Calculated properties

| Compound | Symmetry | Case | Theory | Remark | Result | observed |
|---|---|---|---|---|---|---|
| SrRhGe3 | I4mm | - | DFT-r2SCAN | - | average phonon frequency of the Sr atoms 117 cm^-1; average phonon frequency of the Rh atoms 162 cm^-1; average phonon frequency of the Ge atoms 145 cm^-1 | - |
| O'3-sodium nickelate | - | at 300 K | r2SCAN+U | - | κ_ph 17 W m-1 K-1; lattice thermal conductivity without isotope scattering 18 W m-1 K-1; lattice thermal conductivity including grain-boundary scattering (100 nm grains) 13 W m-1 K-1; lattice component of thermal diffusivity 5.3 mm²/s; constant-volume heat capacity 3.27 MJ/(m³ K); heat-capacity-weighted anharmonic linewidth-to-frequency ratio in percent 1.6 | - |
| La4N2S3 | Pnnm | at 600 K | DFT-r2SCAN | - | cubic anharmonic force as a percentage of the harmonic force at classical thermal displacements 20; four-phonon share of heat-carrying phonon scattering in per cent 12; percentage of lattice thermal conductivity from wave-like tunnelling 16 | - |
| In2Se3 | P-3m1 | - | r2SCAN+rVV10 and r2SCAN | - | average ion-clamped dielectric constant 8.85 | In2Se3 (phase not stated): electronic permittivity = 9.53 |
| Sr2CrO4Cl | Pbcm | - | r2SCAN+U | - | rms displacement of Sr along the a axis at 298 K 0.093 Å; rms displacement of Sr along the b axis at 298 K 0.088 Å; r.m.s. amplitude of thermal vibration of Sr along the c-axis at T = 298 K 0.096 Å; rms displacement of Cr along the a axis at 298 K 0.073 Å; rms displacement of Cr along the b axis at 298 K 0.078 Å; r.m.s. amplitude of thermal vibration of Cr along the c-axis at T = 298 K 0.078 Å | - |
| pyrochlore yttrium dititanate | - | - | DFT-r2SCAN | - | wavenumber of the highest-lying longitudinal polar phonon 732 cm^-1 | - |
| La3NbO7 | Pnma | - | DFT-r2SCAN | - | electron Fröhlich coupling constant 4.49; polaron binding energy for electrons 321 meV; hole polaron coupling constant (Froehlich alpha) 4.71; binding energy E_pol of a hole polaron 344 meV; mean polar LO phonon energy 68 meV | - |
| ZrSnTe | P4/nmm | - | PBEsol + SOC | - | plasma energy ħω_p 2.1 eV; rms Fermi velocity 0.43 ×10⁶ m/s; electronic density of states N(E_F) for both spin directions 0.22 per eV per atom; total e–ph coupling constant 0.14; electron–phonon transport coupling constant λ_tr 0.16; λ_tr-weighted median phonon energy 16 meV | - |
| Ba2Zn2O2TeSe | P3m1 | - | DFT-r2SCAN | - | formation energy relative to the convex hull 43 meV/atom; cohesive energy 4.09 eV atom⁻¹; mass density 5.47 g cm⁻³; SOC-corrected formation energy -1.900 eV atom⁻¹ | - |
| bismuth(III) selenide | P21/m | at 300 K | r2SCAN+rVV10 | - | κ_lat (a axis) 0.82 W m-1 K-1; b-axis lattice thermal conductivity 2.2 W m-1 K-1; lattice thermal conductivity κ_l in the c direction 1.2 W m-1 K-1 | Bi2Se3 (R-3m): thermal conductivity = 2.39 W/(m K) (in the basal plane, 300 K, less the electrons' part, lattice part); Bi2Se3 (tetradymite, R-3m): thermal conductivity = 2.4 W/(m K) (300 K) |
| gamma-manganese tetraphosphide | - | - | DFT-r2SCAN | signs depend on the cell's orientation | piezo coefficient d11 -0.2 pC/N; piezo coefficient d12 0.1 pC/N; piezo coefficient d13 -0.1 pC/N; piezo coefficient d15 -0.1 pC/N; piezo coefficient d24 0.2 pC/N; piezo coefficient d26 0.2 pC/N | - |
| BiMgO2F | P4mm | - | DFT-r2SCAN | signs depend on the cell's orientation | electro-optic tensor element r33 3.43 pm/V; electro-optic tensor element r51 1.69 pm/V; electro-optic tensor element r13 0.23 pm/V | - |
| alpha-sodium ferrite | - | at 300 K | r2SCAN+U | - | heat-carrier mean free path (median) 20 nm; median group velocity v_g of the heat carriers 4.0 km s⁻¹; median heat-carrier lifetime 4.7 ps | - |
| MnSbSe4 | P2/m | - | r2SCAN+rVV10 | - | √⟨u²⟩ per Cartesian component for Mn at 0 K 0.044 Å; √⟨u²⟩ per Cartesian component for Sb at 0 K 0.039 Å; √⟨u²⟩ per Cartesian component for Se at 0 K 0.044 Å | - |
| Ge3Si2O(PO4)6 | P-31c | p-type conduction | r2SCAN + SOC | The holes are so heavy that they may hop rather than move in bands, which the calculation assumes | Seebeck coefficient S at T = 600 K and doping concentration 1e+18 cm⁻³ 784 uV/K; Seebeck coefficient S at T = 600 K and doping concentration 1e+19 cm⁻³ 585 uV/K; Seebeck coefficient S at T = 600 K and doping concentration 1e+20 cm⁻³ 387 uV/K; Seebeck coefficient S at T = 600 K and doping concentration 1e+21 cm⁻³ 188 uV/K | - |
| Bi2Cu2O2TeS | P4mm | holes | r2SCAN + SOC | The undoped crystal's own electrons and holes change the coefficient by 10 μV/K or more up to 10²⁰ per cm³ at 300 K, up to 10²⁰ at 600 K and up to 10²¹ at 900 K, and the second set's often at heavier doping and lower temperature too. Those values hang on the gap, and on giving electrons and holes the same relaxation time. r2SCAN usually makes a gap too narrow. HSE06 gives these bands a gap of 0.27 eV | Seebeck coefficient S at T = 300 K and doping concentration 1e+18 cm⁻³ 48 uV/K; Seebeck coefficient S at T = 300 K and doping concentration 1e+19 cm⁻³ 137 uV/K; Seebeck coefficient S at T = 300 K and doping concentration 1e+20 cm⁻³ 236 uV/K; Seebeck coefficient S at T = 300 K and doping concentration 1e+21 cm⁻³ 75 uV/K | - |
| strontium lanthanum gallate | I4mm | - | DFT-r2SCAN | - | largest squared electromechanical coupling factor for thickness-shear vibration 5.3 %; largest effective e_31 of a substrate-clamped film 1.15 C/m2; maximum harvesting FOM (e_31,f)²/(ε_0ε_r) 6.8 GPa | - |
| Ag2CuAsSe4 | I-4 | CB electrons | r2SCAN + SOC | The undoped crystal's own electrons and holes change the coefficient by 10 μV/K or more up to 10¹⁹ per cm³ at 300 K, up to 10²⁰ at 600 K and up to 10²⁰ at 900 K, and the second set's often at heavier doping and lower temperature too. Those values hang on the gap, and on giving electrons and holes the same relaxation time. r2SCAN can close a real gap. HSE06 gives these bands a gap of 0.41 eV | maximum PF/τ at 300 K 4.9 ×10¹⁰ W/(m K² s); maximum PF/τ at 600 K 14 ×10¹⁰ W/(m K² s); maximum PF/τ at 900 K 22 ×10¹⁰ W/(m K² s) | - |
| BeGeAsP | I212121 | p-type conduction | r2SCAN + SOC | The undoped crystal's own electrons and holes change the coefficient by 10 μV/K or more up to 10¹⁸ per cm³ at 900 K, and the second set's often at heavier doping and lower temperature too. Those values hang on the gap, and on giving electrons and holes the same relaxation time. r2SCAN usually makes a gap too narrow. HSE06 gives these bands a gap of 1.32 eV | peak thermoelectric power factor per relaxation time at 300 K for a thermopower magnitude of 100 μV/K or more 8.6 ×10¹⁰ W/(m K² s); peak thermoelectric power factor per relaxation time at 600 K for a thermopower magnitude of 100 μV/K or more 34 ×10¹⁰ W/(m K² s) | - |
| Cd3BeTe4 | I-42m | - | r2SCAN + SOC | - | Seebeck coefficient along a at zero doping and T = 900 K -521 uV/K; undoped thermopower at 900 K with ∇T along c -451 uV/K | - |
| Cu2Al2Te3S | C2 | - | r2SCAN+rVV10 and r2SCAN | signs depend on the cell's orientation | piezoelectric constant e34 0.06 C/m2; piezoelectric constant e36 -0.01 C/m2 | - |
| RbVO2(SO4)·3H2O | P21 | holes | HSE06 + SOC | The holes are so heavy that they may hop rather than move in bands, which the calculation assumes | Seebeck coefficient S at T = 600 K and doping concentration 1e+18 cm⁻³ 848 uV/K; Seebeck coefficient S at T = 600 K and doping concentration 1e+19 cm⁻³ 649 uV/K; Seebeck coefficient S at T = 600 K and doping concentration 1e+20 cm⁻³ 451 uV/K; Seebeck coefficient S at T = 600 K and doping concentration 1e+21 cm⁻³ 252 uV/K | - |
| YOCl | R-3m | - | r2SCAN+rVV10 | - | formation energy relative to the convex hull 0.0 meV/atom; cohesive energy 6.34 eV atom⁻¹; mass density 4.05 g cm⁻³ | - |
| Ag2P2O7 | C2/c | - | DFT-r2SCAN | - | minimum phosphorus–oxygen bond distance d_min 1.50 Å; minimum silver–oxygen bond distance d_min 2.10 Å | - |